{"formula": "Hg2Cd2MgSe5", "sg": "I-4m2, tetragonal", "case": "(001) biaxial strain, ε = -0.8%", "xc": "HSE", "length of lattice vector a [angstrom]": 4.299, "lattice parameter c [angstrom]": 30.87, "density ρ [g/cc]": 6.084, "mean nearest-neighbor separation [angstrom]": 2.637, "d_min(Cd–first shell) [angstrom]": 2.656, "maximum first-shell bond length around cadmium [angstrom]": 2.660}
{"formula": "ordered NiGe0.4Si0.6", "sg": "P2/m, monoclinic", "case": "at 4.5 GPa", "xc": "GGA-PBEsol", "computed electronic band gap [eV]": 0.00}
{"formula": "Hg2Cu4SiGeS4Se4", "sg": "P1, triclinic", "case": "(010) biaxial strain, ε = -1.6%", "xc": "GGA-PBEsol", "ΔE vs. the undeformed cell [meV atom⁻¹]": 4.566, "mean in-plane stress σ∥ (positive = tensile) [GPa]": -2.126}
{"formula": "Pd9CoV2", "sg": "P4/mmm, tetragonal", "xc": "PET-OMat-S (machine-learned potential)", "remark": "without LO-TO splitting", "highest-frequency Γ mode without LO–TO splitting [1/cm]": 210}
{"formula": "CrNb3Zr2N6", "sg": "P3m1, trigonal", "xc": "HSE", "remark": "doubtful: it includes the strain energy of another functional's geometry", "heat of formation [eV per atom]": -1.21}
{"formula": "CrSCl (chromium sulfide chloride)", "sg": "P3m1, trigonal", "case": "at 2 GPa", "xc": "HSE06+BSE", "Eb^exc of the direct-exciton ground state [eV]": 0.959, "energy of the lowest optically active exciton [eV]": 2.685}
{"formula": "Ga2TeSe", "sg": "Ima2", "case": "+3% biaxial strain in the (001) plane, other dimensions held", "xc": "rMS-RPBEl", "mean in-plane stress σ∥ (positive = tensile) [GPa]": 1.821}
{"formula": "RbTlSc2Se4", "sg": "P-6m2", "xc": "GAM", "compression modulus [GPa]": 37}
{"formula": "Bi2S3O10", "sg": "C2/c, monoclinic", "xc": "r²SCAN", "mean distance between the S site and its first-shell neighbors [angstrom]": 1.524}
{"formula": "PtTaSi", "sg": "F-43m, cubic", "xc": "GGA-PBEsol", "compression modulus [GPa]": 203}
{"formula": "tetragonal SnTiO3", "sg": "P4mm", "xc": "PBE0", "computed min. direct gap [eV]": 3.976}
{"formula": "CuNi6Ir", "sg": "P4/mmm, tetragonal", "xc": "PBEsol+DMFT", "highest long-lived on-site d-electron moment in the paramagnetic (PM) phase [μ_B]": 0.312, "largest instantaneous d-electron local moment [μ_B]": 1.054, "quasiparticle mass enhancement": 1.732}
{"formula": "ZnHgSeTe", "sg": "R3m, rhombohedral", "xc": "GGA-PBEsol", "wavenumber of the lowest-lying optical phonon at the Brillouin zone centre (negative if imaginary) [1/cm]": 30.45}
{"formula": "LaFeCo", "sg": "Imma", "case": "on the lattice of ScFeCo", "xc": "r²SCAN", "mean nearest-neighbor separation [angstrom]": 2.575, "mean distance between the lanthanum site and the 16 closest atoms [angstrom]": 2.931}
{"formula": "Pt7Ge4", "sg": "Imm2, orthorhombic", "xc": "GGA-PBEsol", "volume [A^3/atom]": 16.0}
{"formula": "PbSnBeMgAs4", "sg": "P1, triclinic", "xc": "MACE-MPA-0 (machine-learned potential)", "compression modulus [GPa]": 56}
{"formula": "Sn4LiKBr10", "sg": "I422, tetragonal", "xc": "MACE-MPA-0 (machine-learned potential)", "remark": "without LO-TO splitting", "highest-frequency Γ mode without LO–TO splitting [1/cm]": 178}
{"formula": "BAl6As6Sb", "sg": "R3m, rhombohedral", "xc": "MACE-MPA-0 (machine-learned potential)", "elastic constant C44 [GPa]": 26.30, "VRH Poisson's ratio": 0.328, "Vickers hardness HV from an empirical formula [GPa]": 4.535, "vL (polycrystal) [km s⁻¹]": 5.521, "S-wave velocity of the polycrystalline material [km s⁻¹]": 2.795, "Debye temperature derived from elastic moduli [K]": 328.2}
{"formula": "AlGaRh2Zr2", "sg": "P-6m2, hexagonal", "xc": "MACE-MPA-0 (machine-learned potential)", "remark": "without LO-TO splitting", "highest-frequency Γ mode without LO–TO splitting [1/cm]": 314}
{"formula": "SiAs (silicon arsenide)", "sg": "R3m, rhombohedral", "case": "in the SiP lattice", "xc": "r²SCAN+D3(BJ)", "modulus of rigidity (Hill average) [GPa]": 37.70, "VRH Young's modulus [GPa]": 95.07, "elastic constant C11 [GPa]": 205.6, "elastic constant C12 [GPa]": 53.97, "elastic constant C13 [GPa]": 24.65}
{"formula": "SrZrWO6", "sg": "P312", "xc": "PET-OMat-S (machine-learned potential)", "modulus of rigidity (Hill average) [GPa]": 40.44, "VRH Young's modulus [GPa]": 105.5, "elastic constant C11 [GPa]": 214.5, "elastic constant C12 [GPa]": 110.8, "elastic constant C13 [GPa]": 47.76, "elastic constant C33 [GPa]": 86.51}
{"formula": "Ta", "sg": "Fd-3m", "xc": "r²SCAN", "volume [A^3/atom]": 18.6, "experimental value": "Ta (P-421m): volume 18.44 Å³/atom (295 K, diffraction)"}
{"formula": "H4SnNBr3", "sg": "R3, rhombohedral", "xc": "GGA-PBEsol", "heat of formation [eV per atom]": -0.73}
{"formula": "LiSc2BiO6", "sg": "R3", "case": "R3 order with 25% unlike pairs", "xc": "GGA-PBEsol", "total energy with respect to the R3 configuration with 100% unlike-atom pairs [meV atom⁻¹]": -15.19}